{"compound": "1T-HfSe2", "space_group": "P-3m1", "system": "+3% biaxial strain in the (0001) plane, other dimensions held", "method": "GW (G₀W₀@PBEsol)", "calculated bandgap energy [eV]": 1.1, "experimental value": "unstrained HfSe2 (P-3m1): band gap 1.1 eV"}
{"compound": "rhombohedral IrAl5", "space_group": "R-3c", "method": "DFT (r2SCAN)", "calculated bandgap energy [eV]": 0.0}
{"compound": "trigonal InAlSb2", "space_group": "P3m1", "method": "PBE0@PBE", "calculated bandgap energy [eV]": 1.6}
{"compound": "monoclinic Al4N3F3", "space_group": "C2", "method": "GW (G₀W₀@PBEsol)", "calculated bandgap energy [eV]": 4.9}